Computed values

According to DD-r2SCANH with spin-orbit coupling, monoclinic Sn4SiSe6 [Cc, no. 9] has a calculated band-gap energy of 1.6 eV.
In the lab, GaTe (C2/m) shows a band gap of 1.8 eV (layered, 0 K). At the DD-RSH-CAM with spin-orbit coupling level, alpha-gallium telluride shows a calculated band-gap energy of 1.8 eV.
According to hybrid DFT (HSE06), triclinic Ga2CaSi2O8 [P-1, no. 2] has a calculated band-gap energy of 6.0 eV.
Experiment gives TiLi2TeO6 (Pnn2) a band gap of 3.67 eV. According to GW (G₀W₀@r2SCAN), orthorhombic TiLi2TeO6 [Pnn2, no. 34] (start: r²SCAN) has a calculated band-gap energy of 5.0 eV.
According to hybrid DFT (HSE06), orthorhombic lead terbium copper selenide PbTbCuSe3 [Pnma, no. 62] (remark: 4f levels left out) has a calculated band-gap energy of 2.1 eV.
At the r2SCANh level, tetragonal barium calcium titanium oxide BaCa3Ti4O12 [P4/mmm, no. 123] shows a calculated band-gap energy of 3.1 eV.
According to hybrid DFT (HSE06), orthorhombic calcium bismuth oxide CaBi2O5 [Pbca, no. 61] has a calculated band-gap energy of 1.7 eV.
At the hybrid DFT (HSE06) level, tetragonal neodymium bismuth telluride NdBiTe [P4/nmm, no. 129] (remark: 4f levels left out) shows a calculated band-gap energy of 0.0 eV.
In the lab, GaAs (F-43m) shows a band gap of 1.4 eV (300 K). According to DD-RSH-CAM with spin-orbit coupling, GaAs (gallium arsenide) has a calculated band-gap energy of 1.4 eV.
At the an optimally tuned hybrid with spin-orbit coupling level, triclinic ZrCaGeO5 [P-1, no. 2] shows a calculated band-gap energy of 6.6 eV.
At the hybrid DFT (HSE06) level, rhombohedral lithium manganese iodide LiMn3I8 [R-3m, no. 166] shows a calculated band-gap energy of 0.0 eV.
At the hybrid DFT (HSE06) level, tetragonal EuLi2SiTe4 [I-42m, no. 121] shows a calculated band-gap energy of 1.2 eV.
At the r2SCAN+rVV10 level, Cd4BeTe5 [I-4] shows a calculated band-gap energy of 1.6 eV.
According to HSE06+D3, monoclinic copper mercury indium telluride CuHgInTe3 [Cm, no. 8] has a calculated band-gap energy of 0.7 eV.
According to DD-r2SCANH, monoclinic calcium titanium oxide Ca2Ti3O8 [C2/m, no. 12] has a calculated band-gap energy of 5.2 eV.
In experiments on TeO3 (R-3c), the band gap is 3.25 eV (VF3-type rhombohedral (phase I, beta-TeO3), powder). According to hybrid DFT (HSE06), beta-tellurium trioxide has a calculated band-gap energy of 3.0 eV.